Simulation summary

With r²SCAN+D4, we obtain for alpha-titanium nitride iodide in No. 59 a density ρ of 4.96 g cm⁻³.

Calculations on Pb12MoS2 in No. 160 with r²SCAN+rVV10, from the Fermi surface yield an average Drude plasma frequency of 6.59 eV.

With DFT (r2SCAN), we obtain for IrCaRbH6 in No. 216 a density ρ of 4.65 g cm⁻³ and a cohesion energy of 3.20 eV/atom.

Calculations on Pt3Nb13 in No. 202 with DFT (r2SCAN) yield a ΔHf of -0.37 eV/atom.

Calculations on cesium chromium tribromide (CsCrBr3) in No. 15 with r²SCAN+rVV10, averaged at 300 K yield an average effective mass of holes of 6.86 mₑ.

With DFT (r2SCAN), we obtain for SrNiCuSi in R3m a ΔHf of -0.41 eV/atom.

With DFT (r2SCAN), we obtain for NaLi3(SO4)2 in P3 a density ρ of 2.54 g cm⁻³, an energy relative to the most stable decomposition products of 12 meV per atom and a cohesion energy of 4.47 eV/atom.

Calculations on TiMg3N3F in No. 160 with hybrid DFT (HSE06) yield a calculated smallest direct gap of 2.80 eV.

Calculations on TlK2Sb2 in No. 62 with r²SCAN+rVV10 yield a density ρ of 4.65 g cm⁻³, an energy relative to the most stable decomposition products of 44 meV per atom and a cohesion energy of 2.37 eV/atom.

In experiments on SrTe (Fm-3m), the refractive index is 2.408 (at 589 nm). Calculations on strontium telluride (SrTe) in No. 194 with an independent-particle absorption spectrum (r²SCAN, shifted to HSE06's gap) yield a birefringence at a wavelength of 589 nm of 0.026, a refractive index at a wavelength of 589 nm of 2.45 and a calculated optical absorption edge minus bandgap of 0.60 eV.

Calculations on Y2P in No. 166 with DFT (r2SCAN) yield a r2SCAN electron-phonon resistivity at room temperature in the lowest-resistivity direction of 28.44 μΩ·cm, a r2SCAN electrical resistivity anisotropy ratio (max/min) of 3.96, a ρph(77 K) from Ziman's formula with r2SCAN of 6.37 μΩ·cm, a temperature coefficient of the phonon-limited resistivity at room temperature in r2SCAN of 0.36 % per K, an electron transport lifetime τtr at room temperature (Drude model, r2SCAN) of 13.1 fs and an intraband plasma energy at the r2SCAN level of 3.14 eV.

With r²SCAN+rVV10, we obtain for Ga2Bi4Se9 in No. 12 (remark: without LO-TO splitting) a highest optical phonon frequency at Γ of 265 cm⁻¹.

Measurements on Ni2La (Fd-3m) find a volume of 16.29 Å³/atom (diffraction). With DFT (r2SCAN), we obtain for Ni2La in No. 65 a mean atomic volume of 19.1 A^3/atom.

Calculations on LaAgSn2 in P4/mmm with DFT (r2SCAN) yield a minimum plasma frequency over all directions of 4.92 eV, a largest principal plasma frequency of 5.25 eV, an rms electron velocity at the Fermi level of 7.70 10⁵ m/s, a ρλ of 15.7 10⁻¹⁶ Ω m², a ρλ figure of merit along the optimum axis of 14.3 10⁻¹⁶ Ω m² and a ρλ figure of merit along the least favorable axis of 16.5 10⁻¹⁶ Ω m².

Calculations on ScCa2AsO6 in No. 12 with DFT (r2SCAN) (remark: without LO-TO splitting) yield a highest optical phonon frequency at Γ of 805 cm⁻¹.

With r²SCAN+rVV10, we obtain for Pa2CsS6 in No. 123 a width of the transparency window above the lowest plasmon of 0.91 eV, a width of the photon-energy interval showing hyperbolic behaviour of 0.00 eV, a chroma √(a*² + b*²) of 7, a CIELAB L* of 58, a CIELAB a* of 2 and a color coordinate b* of 6.

With DFT (r2SCAN), we obtain for Mg3SrSb2H2 in No. 164 a ΔHf of -0.52 eV/atom.

With DFT (r2SCAN), we obtain for TlNa3K2O4 in No. 58 a mean atomic volume of 16.9 A^3/atom.

With r²SCAN+rVV10, we obtain for In2TeSe2 in I41md a calculated Kane parameter Ep for the transition across the lowest direct bandgap of 5.11 eV and a calculated optical absorption edge minus bandgap of 0.06 eV.

With strained cells' stresses (PBEsol), we obtain for Sm2O2S in P-3m1 (temperature: 300, carriers: holes, doping: 19) an AMSET input longitudinal modulus of 208 GPa.

Calculations on CsIn(SeO3)2 in R-3m with r²SCAN+rVV10 yield a highest zone-centre vibrational wavenumber excluding the longitudinal-optical (LO) shift of 825 cm⁻¹, a dS/dΩ of the strongest Raman line within 120–400 cm⁻¹ of 36.7 10⁻⁹ per cm and steradian, a total Raman scattering efficiency in the 120–400 cm⁻¹ range (excluding LO modes) of 69.6 10⁻⁹ per cm and steradian and an area of the dominant Raman band in the 120–400 cm⁻¹ window normalised to the whole-spectrum area of 10 %.

With hybrid DFT (HSE06), we obtain for MgTiN2 in Pmmn a calculated smallest direct gap of 1.98 eV and a density ρ of 3.48 g cm⁻³.

Calculations on MoW2Se6 in No. 189 with r²SCAN+D4 yield a magnetization M of 0.00 μ_B/atom.

With DFT (r2SCAN), we obtain for RaHBr in No. 62 a mean atomic volume of 27.3 A^3/atom.